Simulation summary

Compound & Space group & Case & Functional & Remark & Calculated bandgap [eV] & measured \\
\hline
tetragonal RuMoTaV & P4mm, no. 99 & - & HSE & - & 0.00 & - \\
tetragonal CuSiP2 & I-42d, no. 122 & - & SCAN & - & 0.00 & - \\
cubic PbCo2Sc & Fm-3m, no. 225 & - & HSE & - & 0.00 & - \\
tetragonal K2SeCl4 & I4/mmm, no. 139 & - & HSE & - & 3.44 & - \\
triclinic Zn2HgCd3Se6 & P1, no. 1 & - & HSE & - & 1.36 & - \\
rhombohedral YB & R-3m, no. 166 & - & HSE & - & 0.00 & - \\
PdGa2S4 & C2/m & on the lattice of FeGa2S4 & MN12-SX & - & 0.00 & - \\
HfTiCu & P4/mmm & - & HSE12+SOC & - & 0.00 & - \\
monoclinic SrC2N2Se2 & C2/c, no. 15 & at the lattice parameters of CaC2N2Se2 & DFT-LDA & - & 2.89 & - \\
Ni2TaPO7 & Cm & - & HSE & not the ground state & 4.64 & - \\
chalcopyrite copper gallium diselenide & I-42d, no. 122 & [100] axis strained uniaxially by +1.6% & HSE & - & 1.34 & unstrained CuGaSe2 (I-42d): band gap = 1.6 eV \\
tetragonal Mo5Nb2Ta & I4/mmm, no. 139 & at the lattice parameters of TaW2Mo5 & r²SCAN & - & 0.00 & - \\
monoclinic Sn2Te2Se & C2/m, no. 12 & - & DFT-LDA & - & 0.00 & - \\
tetragonal Al2PdIr2FeTi2 & P-4m2, no. 115 & - & HSE12s & - & 0.00 & - \\
orthorhombic Sn3ZnO4 & Pmm2, no. 25 & - & MS-PBEl & - & 0.47 & - \\
BaIn2 & Imma & -1.5% biaxial strain in the (001) plane & HSE & - & 0.00 & - \\
AuGaSe2 & C2 & - & evGW0@PBEsol & - & 2.27 & - \\
trigonal Mg2BaS3 & P-3m1, no. 164 & - & PBE0 & - & 3.27 & - \\
trigonal AlGa5N5As & P3m1, no. 156 & - & MN12-SX & - & 0.00 & - \\
HRhS2 & Pmn21 & -2% biaxial strain in the (010) plane & DD-RSH-CAM & doubtful: the k-points may have missed a band edge, or a crossing of bands & 1.63 & - \\
trigonal CSn3 & P3m1, no. 156 & - & HSE & - & 0.00 & - \\
Y2Ir2Cu & Immm & -3% uniaxial strain along [010] & HLE17 & - & 0.00 & - \\
rhombohedral ordered Ga0.25Al0.75N & R3m, no. 160 & (0001)-plane biaxial strain: +2%, cell clamped out of plane & RS-DDH & - & 4.67 & Ga0.25Al0.75N (alloy, wurtzite, P63mc): band gap = 5.25 eV (film, 300 K, deep-UV photoluminescence) \\
tetragonal HgMg2N2 & I4/mmm, no. 139 & - & r²SCAN-L & - & 0.00 & - \\
rhombohedral ordered In0.5Al0.5P0.5Sb0.5 & R3m, no. 160 & (0001)-plane biaxial strain: -3.6% & GGA-PBEsol & - & 0.00 & - \\
monoclinic Sn3HgPb2Se6 & C2/m, no. 12 & [010] axis strained uniaxially by -2% & ωB97X & - & 4.26 & - \\
LiFeF4 & Cmmm & - & PBEsol+DMFT & - & 5.61 & - \\
monoclinic PtZrS4 & C2/m, no. 12 & - & RS-DDH & - & 0.99 & - \\
MgGa2Se4 & I-42m & - & r²SCAN & - & 1.67 & MgGa2Se4 (defect chalcopyrite-like, tetragonal, I-4): band gap = 2.96 eV (powder, 300 K, UV-Vis-NIR diffuse reflectance) \\
chalcopyrite silver aluminum selenide & - & at p = 1 GPa & HSE & - & 2.36 & AgAlSe2 (chalcopyrite, I-42d) at ambient pressure: band gap = 2.55 eV \\
cubic barium yttrium oxide & Fd-3m, no. 227 & - & HSE & - & 4.85 & - \\
CrVO4-type indium phosphate & Cmcm, no. 63 & - & QSGW & - & 6.75 & band gap = 3.8 eV \\